{"compound": "ZnCdSeTe", "space_group": "I2₁2₁2₁", "method": "DFT (PBEsol)", "remark": "without LO-TO splitting", "top zone-centre optical mode [cm-1]": 199}
{"compound": "PdNiTi₄", "space_group": "P4/mmm", "method": "PBEsol+SOC", "electronic density of states near the Fermi level (within about 0.2 eV) [states/eV per atom]": 0.744}
{"compound": "Au₂Nb₂TaHf₃", "space_group": "I4mm", "method": "MS1", "electronic density of states near the Fermi level (within about 0.4 eV) [states/eV per atom]": 0.901, "energy of mixing ΔE_mix (reference states: Ta₂NbAu and Hf₂NbAu, both in space group P4/mmm) [meV atom⁻¹]": -2.111}
{"compound": "PtPdBa₂Ge₆", "space_group": "Amm2", "method": "DFT (PBEsol)", "volume per atom [A^3/atom]": 21.1}
{"compound": "Zn₃PdPt₂Zr₃", "space_group": "P6̄2m", "method": "OFR2", "remark": "doubtful: it includes the strain energy of another functional's geometry", "ΔE_f [eV/atom]": -0.78}
{"compound": "Rb2NaInI4", "space_group": "P2/m", "method": "HSE06 hybrid DFT", "computed lowest direct bandgap [eV]": 3.597}
{"compound": "Ga₃NPSb", "space_group": "P3m1", "system": "external pressure of 2 GPa", "method": "r2SCAN meta-GGA", "electronic density of states near the Fermi level (within about 0.2 eV) [states/eV per atom]": 0.146}
{"compound": "In₂AuPd", "space_group": "Fm3̄m", "method": "DFT (PBEsol)", "volume per atom [A^3/atom]": 18.3}
{"compound": "zinc-blende AlAs", "space_group": "F-43m", "system": "-1% biaxial strain in the (111) plane", "experimental value": "unstrained AlAs (zincblende, F-43m): static permittivity = 10.06", "method": "r2SCAN meta-GGA", "low-frequency dielectric constant": 10.1}
{"compound": "RhPtZnGa", "space_group": "Pmmm", "method": "BLYP", "ΔE_f [eV/atom]": -0.50}
{"compound": "Al₄CoIr₂", "space_group": "R3̄m", "method": "r2SCAN meta-GGA", "volume per atom [A^3/atom]": 14.3}
{"compound": "ZnCd3Se2Te2", "space_group": "Amm2", "method": "r2SCAN meta-GGA", "theoretical density [g/cm3]": 5.595, "average nearest-neighbour interatomic distance [angstrom]": 2.628, "lattice parameter a [angstrom]": 4.420, "lattice constant b [angstrom]": 8.803, "lattice parameter c [angstrom]": 12.45, "average of the 4 shortest interatomic distances from the Zn site [angstrom]": 2.596}
{"compound": "ZrTiSe4", "space_group": "P2/m", "experimental value": "volume = 23.13 Å³/atom (diffraction)", "method": "rVV10", "volume per atom [A^3/atom]": 24.2}
{"compound": "TbNaO₂", "space_group": "I4₁/amd", "system": "under biaxial strain of +1% in the (001) plane", "method": "HSE06 hybrid DFT", "magnetic moment per atom [Bohr magnetons per atom]": 1.50}
{"compound": "ZnMgAg₂As₂", "space_group": "P4̄m2", "method": "HSE06 hybrid DFT", "computed energy gap [eV]": 0.00}
{"compound": "Ba₃N₂", "space_group": "R3̄c", "method": "r2SCAN meta-GGA", "volume per atom [A^3/atom]": 26.5}